First-principles data

Calculations on ScIrO4 (P21/c) with DFT (r2SCAN) yield an incompressibility of 193 GPa.
With r2SCAN+rVV10, we obtain for inverse perovskite La3InO an incompressibility of 73 GPa.
With DFT (r2SCAN), we obtain for monoclinic La2MgPdO6 (P21/c) an incompressibility of 153 GPa.
With DFT (r2SCAN), we obtain for Tb4C2N (C2/m) an incompressibility of 96 GPa.
With r2SCAN+rVV10, we obtain for rhombohedral K2SrAu4 (R-3m) an incompressibility of 15 GPa.
Calculations on tetragonal Sr2As (I4/mmm) with r2SCAN+rVV10 yield an incompressibility of 35 GPa.
With r2SCAN+rVV10, we obtain for monoclinic RbHS3 (P21) an incompressibility of 16 GPa.
With DFT (r2SCAN), we obtain for monoclinic La2Sn2O7 (lanthanum stannate) (P21/c) an incompressibility of 51 GPa. When La2Sn2O7 (Fd-3m) is measured, the bulk modulus is 190 GPa (polycrystal, ultrasonic resonance).
With r2SCAN+rVV10, we obtain for hexagonal Ca3N (P63/mcm) an incompressibility of 28 GPa.
Calculations on monoclinic Ir3Ge5 (P21/c) with DFT (r2SCAN) yield an incompressibility of 163 GPa.
With r2SCAN+rVV10, we obtain for orthorhombic CePa2O7 (Immm) an incompressibility of 250 GPa.
With DFT (r2SCAN), we obtain for rhombohedral AuScO2 (R-3m) an incompressibility of 150 GPa.
With r2SCAN+rVV10, we obtain for orthorhombic Cs2AgTaS4 (Fddd) an incompressibility of 19 GPa.
With DFT (r2SCAN), we obtain for FeNiAs4 (P2/m) an incompressibility of 127 GPa.
Calculations on orthorhombic Rb2Zn5As4 (Cmcm) with r2SCAN+rVV10 yield an incompressibility of 54 GPa.
With DFT (r2SCAN), we obtain for orthorhombic Co3Be2B (Cmcm) an incompressibility of 209 GPa.